AsSbSTe₂ (R3m, rhombohedral) (at p = 1 GPa) was studied in HSE06@PBE (remark: doubtful: the step to a band edge, which was taken from another method's bands, may not hold here), where its calculated lowest direct band-gap energy E_dir equals 0.323 eV. Mo₃WN₄ (P-6m2, hexagonal) was studied in SevenNet-0 (machine-learned potential), where its bulk elastic modulus equals 363 GPa. SnGeO₄ (F-43m, cubic) was studied in DFT-PBE, where its mean atomic volume equals 25.2 Å3/atom. Within DFT-r2SCAN, Tc2Al (I4/mmm) (-0.75% uniaxial strain along [001]) is found to have a softest optical mode frequency at q = 0 (negative if unstable) of 271.2 cm⁻¹. Within DFT-PBEsol, GeSi₂ (Imma, orthorhombic) is found to have an a-axis length of 3.892 Å, a unit cell dimension b of 3.895 Å, a unit cell dimension c of 16.52 Å, a crystallographic density Dx of 3.417 g/cm³ and an average nearest-neighbor distance ⟨dNN⟩ of 2.372 Å. Within DFT-PBE, ThCr2Si2-type Co₂LaP₂ (+3% biaxial strain parallel to (110)) is found to have a D(E) averaged from about 0.2 eV below to about 0.2 eV above EF of 0.791 states/eV per atom. Within PBEsol+SOC, hcp Au (+1.6% biaxial strain parallel to (11-20)) is found to have a D(E) averaged from about 0.2 eV below to about 0.2 eV above EF of 0.334 states/eV per atom and a ⟨vF⟩ of 11.50 10⁵ m/s. PbGaAu₂Li₄ (R3m, rhombohedral) (-2% biaxial strain parallel to (10-10)) was studied in DFT-PBE, where its mean atomic volume equals 16.7 Å3/atom. Within DFT-PBE, AlGaNSb (Pmm2, orthorhombic) is found to have a mean atomic volume of 19.0 Å3/atom. Within PET-OMAD-S (machine-learned potential), NiSi₂ (Fm-3m, cubic) (uniaxially strained by +1% along [111]) is found to have a softest optical mode frequency at q = 0 (negative if unstable) of 304.1 cm⁻¹. Within DFT-PBE, BiSbSeTe2 (Imm2) is found to have a mean atomic volume of 31.4 Å3/atom. Within PET-OMat-S+D3(BJ) (machine-learned potential), As₂S₃ (C2/m, monoclinic) is found to have a mean atomic volume of 20.8 Å3/atom. In the lab, As2S3 (P21/c) shows a volume of 23.14 Å³/atom (diffraction). Within DFT-PBE, CuNiRh (P3m1, trigonal) is found to have a mean atomic volume of 12.6 Å3/atom. Sn₂NiCo₂S₂ (C2/m, monoclinic) (uniaxially strained by +1% along [001]) was studied in DFT-PBEsol, where its mean atomic volume equals 15.3 Å3/atom. In₂Cu (P-3m1, trigonal) (at p = 4 GPa) was studied in DFT-PBEsol (remark: without LO-TO splitting), where its ω_max(Γ) equals 198 cm⁻¹. MnCr₂Sb₃ (P-3m1, trigonal) was studied in DFT-r2SCAN, where its net magnetic moment μ equals 1.56 μ_B/atom.